Computed values

the gas-phase dissociative ionization e⁻ + TiCl2(NH3) → TiCl(NH3)⁺ + Cl + 2 e⁻; r²SCAN-D4//ωB97X-D3(BJ) (remark: not checked against measurements); thermochemical threshold at 0 K 11.06 eV
tetragonal lead(II) titanate, interstitial Cl atom (Cl<sub>i</sub>), μ<sub>i</sub> = μ<sub>i</sub>(pure element) for every species; HSE06 (remark: a lower state may be missing; the guest may have taken a host atom's site; not checked against measurements); energy of defect formation with the Fermi level at the gap centre 2.66 eV; thermodynamically stable charge state at E<sub>F</sub> = E<sub>VBM</sub> + E<sub>g</sub>/2 -1 e; defect formation energy of the +1 charge state for E<sub>F</sub> at the valence band edge 1.91 eV; defect formation energy of the -1 charge state for E<sub>F</sub> at the valence band edge 4.24 eV
orthorhombic dicobalt silicide; rev-vdW-DF2 (remark: a lower electronic state may exist); atomic volume 10 Å3/atom [experimental value: volume 10.89 Å³/atom (diffraction)]
InGaZnO<sub>4</sub> (amorphous), O atom (neighbours Ga at 1.92 Å (which has 4 O), Zn at 1.97 Å (4 O), In at 2.13 Å (5 O), Zn at 2.25 Å (5 O); 2.48 Å from the defect) at an O vacancy (charge 0; the missing O was bonded to 3 In and 1 Ga; nearest metals Ga at 1.8 Å, In at 2.0 Å, In at 2.3 Å, In at 2.6 Å and Ga at 3.6 Å); r²SCAN with a full core hole (remark: such values missed their lab check; a learned potential made the glass; it may ionize in a larger cell); O K-edge NEXAFS onset shift referenced to the same atom without the defect -0.66 eV; centre-of-gravity shift of the O K-edge absorption spectrum with respect to the same atom in the defect-free cell -0.21 eV